Calculated properties

With SevenNet-l3i5 (machine-learned potential), we obtain for Mo2Zn (space group P-3m1) a lowest zone-center optical phonon frequency (negative if imaginary) of 121.7 cm-1.
Calculations on Al2 As1 Bi4 Ga3 (space group Imm2) with r2SCAN yield a lowest zone-center optical phonon frequency (negative if imaginary) of 33.82 cm-1.
With HSE06, we obtain for Ag2CdI4 (space group I-42m) a lowest zone-center optical phonon frequency (negative if imaginary) of 29.97 cm-1.
Calculations on γ-TiAl (space group P4/mmm) (-3% [001] uniaxial strain, lateral dimensions fixed) with optB88-vdW yield a lowest zone-center optical phonon frequency (negative if imaginary) of 279.4 cm-1.
Calculations on ordered Ga0.8Al0.2As (space group Imm2) with GFN1-xTB (tight binding) yield a lowest zone-center optical phonon frequency (negative if imaginary) of 51.38 cm-1.
Calculations on HfZrN2O (space group I4mm) with BEEF-vdW yield a lowest zone-center optical phonon frequency (negative if imaginary) of 169.2 cm-1.
With r2SCAN, we obtain for anatase TiO2 (space group I41/amd) (+0.8% uniaxial strain along [001]) a lowest zone-center optical phonon frequency (negative if imaginary) of 140.4 cm-1, an average κ_L at 300 K of 10.09 W/m-K and a c-axis phonon thermal conductivity κ_ph at T = 300 K of 7.014 W/m-K. When TiO2 (I41/amd) is measured, the thermal conductivity is 4.3 W/(m K) (film, 345 nm, along c, 295 K, time-domain thermoreflectance). When TiO2 (anatase, I41/amd) is measured, the thermal conductivity is 5.7 W/(m K) (300 nm polycrystalline sputtered film, through-thickness, electrical conductivity below 3 S/m, pulsed light heating thermoreflectance).
With LDA, we obtain for skippenite (Bi2Se2Te) (space group R-3m) a lowest zone-center optical phonon frequency (negative if imaginary) of 46.03 cm-1.
With PBEsol, we obtain for Cu2 Ge1 Mg1 Se4 (space group I-42m) (uniaxially strained by +1.5% along [001]) a lowest zone-center optical phonon frequency (negative if imaginary) of 53.79 cm-1.
With r2SCAN, we obtain for Al2 As3 In5 P4 (space group R3m) a lowest zone-center optical phonon frequency (negative if imaginary) of 30.39 cm-1.
With CHGNet 0.3.0 (machine-learned potential), we obtain for Ag1 Cl6 Rb2 Sc1 (space group Fm-3m) a lowest zone-center optical phonon frequency (negative if imaginary) of -35.77 cm-1.
Calculations on Ag1 Au2 K1 Se2 (space group C2/m) with r2SCAN yield a lowest zone-center optical phonon frequency (negative if imaginary) of 40.10 cm-1, an average electronic part of the relative permittivity of 5.810 and a directionally averaged long-wavelength refractive index of 2.410.
Calculations on C5 Cr1 Si3 Ti1 (space group P3m1) (biaxially strained by +1% in the (0001) plane) with N12 yield a lowest zone-center optical phonon frequency (negative if imaginary) of 87.77 cm-1.
Calculations on As1 Bi1 In2 (space group I-42d) with LDA yield a lowest zone-center optical phonon frequency (negative if imaginary) of 32.48 cm-1.
Calculations on LaTaO4 (space group I41/amd) with PET-OMat-S (machine-learned potential) yield a lowest zone-center optical phonon frequency (negative if imaginary) of 87.52 cm-1.
Calculations on ordered In0.2Al0.8P0.6As0.4 (space group R3m) (external pressure of 1.5 GPa) with SevenNet-0 (machine-learned potential) yield a lowest zone-center optical phonon frequency (negative if imaginary) of 47.84 cm-1.